SevenNet-0 (machine-learned potential) run on PbRuTeO6 (P312), (0001) biaxial strain, ε = +1% finished: E_strain = 1.458 meV atom⁻¹, ⟨σ∥⟩ (tension positive) = 1.610 GPa
hybrid DFT (HSE06) run on Cd3Mg3S4Te2 (P3m1) finished: volume per atom = 27 Å³/atom
hybrid DFT (HSE06) run on ordered In0.8Al0.2P (R3m) finished: calculated direct band gap = 1.725 eV [measured: In0.8Al0.2P (P63mc): band gap 1.8 eV (nanostructure, 300 K, broad cathodoluminescence peak assigned to the shell)]
DFT (r2SCAN) run on Ra2AsI (R-3m), uniaxial strain ∥ [11-20]: -1% finished: strain averaged over the two transverse directions = 0.291 %